Relaxed structures from a DFT study of F on Te's site in As2Te3 (C2/m)

They can include metastable forms and reference structures, such as a clean host or a free molecule. Learned potentials proposed many of the starting structures, and made any amorphous part.

A periodic cell (As20FTe29, charge -1), relaxed in r2SCAN+rVV10:
50
Lattice="-0.8559 0 9.9521 7.3066 -10.0542 0.0239 7.3066 10.0542 0.0239" pbc="T T T"
Te 12.766 0.007 0.302
Te 5.415 -5.964 0.386
Te 5.392 -1.969 0.438
Te 5.362 1.958 0.436
Te 5.492 5.964 0.398
As 2.79 2.037 1.313
As 10.282 0.029 1.425
As 10.213 4.096 1.401
As 10.328 -4.016 1.478
As 2.878 -1.818 1.576
Te 7.287 -7.982 2.724
F 3.386 -0.434 2.743
Te 7.365 8.046 2.749
Te 7.525 -3.995 2.804
Te 7.606 -0.011 2.882
Te 7.521 3.989 2.863
Te 3.664 -3.924 3.465
Te 11.115 -2.061 3.457
Te 11.127 2.021 3.457
Te 3.648 3.892 3.456
As 8.465 -6.05 4.234
As 8.624 -2.045 4.305
As 0.52 0.048 4.35
As 8.655 2.02 4.333
As 8.489 6.061 4.264
As 12.791 0.045 5.471
As 5.152 -6.001 5.68
As 5.178 6.023 5.677
As 5.211 -1.969 5.792
As 5.252 1.94 5.791
Te 2.789 1.954 6.625
Te 10.027 4.055 6.65
Te 10.051 -4.091 6.672
Te 2.747 -1.986 6.653
Te 9.94 -0.01 6.759
Te 6.23 -8.023 7.089
Te 6.247 8.049 7.065
Te 6.247 -4.016 7.211
Te 6.271 4.004 7.216
Te 6.21 -0.026 7.361
As 10.863 -1.884 8.449
As 10.844 1.941 8.442
As 3.558 -0.007 8.558
As 3.712 4.016 8.627
As 3.615 -3.945 8.687
Te 1.008 -0.02 9.603
Te 8.409 -6.053 9.678
Te 8.408 2.031 9.748
Te 8.355 6.047 9.689
Te 8.435 -2.052 9.751
